Computed values

Task: estimate the DFT-r2SCAN result for SmPt₂Si₂ in I4/mmm.
Answer: volume 17 A^3/atom

Q: What does DFT-r2SCAN give for SrCu2(BO3)2 in I4/mcm?
A: The volume is 12 A^3/atom.
As measured, it has a volume of 12.25 Å³/atom (diffraction).